Within revPBE, Na$_{3}$Li(SO$_{4}$)$_{2}$·6H$_{2}$O (space group R3c) is found to have an E$_{f}$ of -1.26 eV per atom.
Within r2SCANh, Heusler InMnNi$_{2}$ is found to have an E$_{f}$ of -0.27 eV per atom. As measured, it has a formation enthalpy of -98 kJ/mol (give or take 0.021, by direct reaction calorimetry).
Within r2SCAN0, B2 HfRu (space group Pm-3m) is found to have an E$_{f}$ of -1.15 eV per atom. As measured, HfRu (Pm-3m) has a formation enthalpy of -184 kJ/mol (by calorimetry).
Within revPBE+D3, β-MgMoO4 (space group C2/m) (remark: D3 may have made this false) is found to have an E$_{f}$ of -2.25 eV per atom. As measured, it has a formation enthalpy of -1400.4 kJ/mol (monoclinic, 298 K).